DFT results

[DFT-PBEsol] Fe4Ni [Fmmm], +1% biaxial strain in the (001) plane: density of states within about 0.2 eV of the Fermi level = 1.087 states/eV per atom, spin polarisation near the Fermi level = 8.74 %, largest spin moment on one atom = 2.360 μB, energy relative to the unstrained cell = 2.332 meV/atom, mean in-plane stress, positive in tension = 3.467 GPa
[DFT (LDA)] intermetallic Ru7Cu [P4/mmm]: density of states within about 0.2 eV of the Fermi level = 1.725 states/eV per atom
[DFT (LDA)] Ni [Fm-3m]: density of states within about 0.2 eV of the Fermi level = 1.618 states/eV per atom, mean Fermi velocity = 2.917 10⁵ m/s, spin polarisation near the Fermi level = -78.26 %, largest spin moment on one atom = 0.619 μB, shear modulus (Hill average) = 115.0 GPa, Young's modulus (Hill average) = 300.5 GPa; vs experiment: ordered moment 0.62 μB (for Ni, neutron scattering), shear modulus 76 GPa (fcc), Young's modulus 199.5 GPa (fcc)
[DFT-r2SCAN] VPt3 [Pm-3m], -0.5% biaxial strain in the (111) plane: density of states within about 0.2 eV of the Fermi level = 0.922 states/eV per atom, spin polarisation near the Fermi level = 59.03 %, largest spin moment on one atom = 1.708 μB; vs experiment: unstrained VPt3 (phase not stated): ordered moment 1 μB (for V, 1.7 K, atomically ordered)
[PBE+D3(BJ)] Al4Se3Te3 [P2/m], -0.75% biaxial strain parallel to (001): density of states within about 0.2 eV of the Fermi level = 0.181 states/eV per atom, energy relative to the unstrained cell = 0.830 meV/atom, mean in-plane stress, positive in tension = -0.775 GPa
[DFT-PBE] cobalt nickel silicide (Co2NiSi6) [P-3m1], -1.5% biaxial strain parallel to (0001): density of states within about 0.2 eV of the Fermi level = 0.238 states/eV per atom
[DFT-PBE] SiTe3O [Cm]: density of states within about 0.2 eV of the Fermi level = 0.315 states/eV per atom
[RPBE] zirconium molybdenum nitride (ZrMoN2) [P-6m2], strained +4.5% in shear between [1-100] and [11-20]: density of states within about 0.2 eV of the Fermi level = 0.523 states/eV per atom
[DFT-PBE] LiCoAl2 [Fm-3m]: density of states within about 0.2 eV of the Fermi level = 0.557 states/eV per atom, mean Fermi velocity = 5.176 10⁵ m/s, shear modulus (Hill average) = 70.01 GPa, Young's modulus (Hill average) = 173.1 GPa, elastic constant C11 = 160.4 GPa, elastic constant C12 = 83.68 GPa
[DFT (LDA)] cubic ZrN: density of states within about 0.2 eV of the Fermi level = 0.317 states/eV per atom, mean Fermi velocity = 10.59 10⁵ m/s, shear modulus (Hill average) = 172.4 GPa, Young's modulus (Hill average) = 430.5 GPa, elastic constant C11 = 629.4 GPa, elastic constant C12 = 112.9 GPa; vs experiment: shear modulus 153 GPa (rock salt, average shear modulus), Young's modulus 510 GPa (fcc), C11 471 GPa (rock salt), C12 88 GPa (rock salt)
[DFT-r2SCAN] Pd4GeSi3 [Pm]: density of states within about 0.2 eV of the Fermi level = 0.278 states/eV per atom
[DFT-PBE] TiAs [Fm-3m]: density of states within about 0.2 eV of the Fermi level = 0.791 states/eV per atom, mean Fermi velocity = 4.319 10⁵ m/s, energy relative to the P63/mmc structure = 99.94 meV/atom